DFT results

- SrMnF₅ (No. 15): HSE06 calculated E_gap 4.0 eV
- K₂CaMnCl₆ (No. 148): HSE06 calculated E_gap 5.8 eV
- La2NiO4 (Cmce): GW (G0W0@r2SCAN) calculated E_gap 3.0 eV [experiment: band gap 4.0 eV (charge-transfer gap from optical and X-ray absorption spectra)]
- SrLa2F8 (Cm): HSE06 calculated E_gap 9.0 eV
- AcBeZrN₃ (No. 11): HSE06 calculated E_gap 1.3 eV
- Ba₂YScO₅ (No. 36): HSE06 calculated E_gap 4.7 eV
- CaAuGaAl₂ (No. 107): r²SCAN calculated E_gap 0.0 eV
- Ag₂CdSnTe₂Se₂ (No. 42): HSE06 calculated E_gap 0.4 eV
- MgPdPtAu (No. 47): r²SCAN calculated E_gap 0.0 eV
- Hf₃Ni₂Pd₂P₄ (No. 6): HSE06 calculated E_gap 0.0 eV
- DyPtP (No. 187): HSE06 (remark: 4f levels left out) calculated E_gap 0.0 eV
- Ni₃Pt₂Cu₂ (No. 12): r²SCAN calculated E_gap 0.0 eV
- La₂GeAs (No. 63): r2SCAN+rVV10 calculated E_gap 0.0 eV
- Rb₂VBr₄Cl₂ (No. 139): HSE06 calculated E_gap 1.8 eV
- BaBiAuSe3 (P21/m): r2SCAN+rVV10 calculated E_gap 0.7 eV
- RbEuPSe₄ (No. 11): HSE06 calculated E_gap 1.6 eV